Calculations on ZnBi₂ in #164 with vdW-DF2 yield a volume of 34 Å³/atom.

Calculations on Ni₃Ga in #139 with HISS yield a volume of 11 Å³/atom.

With LDA, we obtain for indium(I) iodide (InI) in #225 a volume of 38 Å³/atom. Experimentally, InI (Cmcm) has a volume of 37.20 Å³/atom (diffraction).

With LDA, we obtain for Sc2Ni9Ga in P4/mmm (-1.2% biaxial strain in the (001) plane) a density of states within about 0.4 eV of the Fermi level of 0.992 states/eV per atom, a spin polarisation near the Fermi level of -8.42 % and a largest spin moment on one atom of 0.152 μB.

With MS1, we obtain for Rb₃BiAs₆Se₁₂ in #147 a calculated band gap of 1.9 eV.

Calculations on La4Ir3Ge in Pmm2 (at 4.5 GPa) with PBEsol yield a volume of 23 Å³/atom.

With vdW-DF2, we obtain for NiCo₆Ge in #187 a volume of 12 Å³/atom.

With PBEsol, we obtain for Hf₂Nb₃MoN₆ in #38 (biaxially strained by -3% in the (001) plane) a volume of 10 Å³/atom.

Calculations on Ag2PdSe2 in Immm with PET-OMAD-S (machine-learned potential) yield a volume of 19 Å³/atom.

With PBEsol, we obtain for La3Pd4Zn4 in Immm an elastic Debye temperature of 193.1 K.

With r²SCAN, we obtain for CsRbZnH4 in Cmcm a calculated smallest direct gap of 2.275 eV.

Calculations on Sr2ZrPt3Sb4 in P-4m2 (+2.4% biaxial strain in the (001) plane, other dimensions held) with HSE06 yield a density of states within about 0.2 eV of the Fermi level of 0.358 states/eV per atom.

Calculations on Hf₂TaWNi₂Si₆ in #8 with SevenNet-0 (machine-learned potential) yield a formation energy of -0.4 eV/atom.

With r²SCAN+D3(BJ)-ATM, we obtain for C₁₀H₈Br₂Cl₂N₂Pd in #2 (at a pressure of 1 GPa) (remark: doubtful) a hole mass (harmonic mean over directions) of 3.556 m_e.

With r²SCAN, we obtain for HfPtSi in #189 a shear modulus (Hill average) of 86.10 GPa, a Young's modulus (Hill average) of 226.1 GPa, an elastic constant C11 of 307.6 GPa, an elastic constant C12 of 157.1 GPa, an elastic constant C13 of 143.1 GPa and an elastic constant C33 of 313.1 GPa.

Calculations on Ag₉Cu in #83 with r²SCAN yield a volume of 17 Å³/atom.

Calculations on AlB₆As₇ in #146 with TASK yield a calculated band gap of 1.7 eV.

With HISS, we obtain for ErPdAs2 in P4/nmm (remark: not the ground state) a calculated band gap of 0.0 eV.

Calculations on HfTi₃O₈ in #8 (biaxially strained by -2% in the (100) plane) with r²SCAN yield a volume of 12 Å³/atom.

Calculations on ZrNi₃Ge₄ in #6 with MACE-MPA-0 (machine-learned potential) yield a formation energy of -0.3 eV/atom.

With r²SCAN+rVV10, we obtain for YScIn₂N₄ in #160 (remark: doubtful: it includes the strain energy of another functional's geometry) a formation energy of -1.1 eV/atom.

With PBEsol, we obtain for NiCuZn₂Se₄ in #121 a density of states within about 0.2 eV of the Fermi level of 0.641 states/eV per atom.

With PBEsol, we obtain for Sr₂CoZnO₂S₂ in #156 (using the Sr₂CoZnO₂Se₂ cell parameters) a largest spin moment on one atom of 2.282 μB.

With HSE06, we obtain for Ti₂PbN in #166 a formation energy of -1.0 eV/atom.

Calculations on PbZrP₂O₈ in #12 (using the BaZrP₂O₈ cell parameters) with r²SCAN (remark: doubtful) yield a hole mass (harmonic mean over directions) of 3.293 m_e.

With PBEsol, we obtain for Zr₆FeSb₂ in #189 a bulk modulus of 126 GPa.

With DD-RSH-CAM, we obtain for Ca₃HfSnO₇ in #107 a calculated band gap of 6.0 eV.

Calculations on Cu₂Al₅ in #139 ((100) biaxial strain, ε_∥ = -2.25%, ε_⊥ = 0) with r²SCAN yield a mean distance to the nearest neighbour of 2.600 Å, a shortest distance from Cu to its first shell of neighbours of 2.504 Å and a longest distance from Cu to its first shell of neighbours of 2.787 Å.

Calculations on Al2SnN in P63/mmc with SG4 yield a density of states within about 0.2 eV of the Fermi level of 0.303 states/eV per atom.

Calculations on Y₂PbC in #194 (using the Y₂SnC cell parameters) with HISS yield a calculated band gap of 0.0 eV.

With PET-OMat-S (machine-learned potential), we obtain for TaWCo₆ in #25 (biaxially strained by +1% in the (001) plane) an energy relative to the unstrained cell of 3.107 meV/atom and a mean in-plane stress, positive in tension of 4.139 GPa.

With mBJ, we obtain for C₁₀H₁₄FeN₄O₁₂ in #2 (at a pressure of 4 GPa) a largest spin moment on one atom of 3.738 μB.